First-principles data

compound	space group	method	average volume per atom [A^3/atom]	measured
B1 CeS	-	revPBE	23.6	volume 24.11 Å³/atom (diffraction)
monoclinic Ga2S3	Cc	revPBE+D3	20.8	volume 21.34 Å³/atom (294 K, diffraction)
L12 PbPd₃	-	GGA-PBE	17.4	volume 16.16 Å³/atom (diffraction)
corundum-type Mg4Ta2O9	P-3c1	rVV10	11.1	volume 10.82 Å³/atom (diffraction)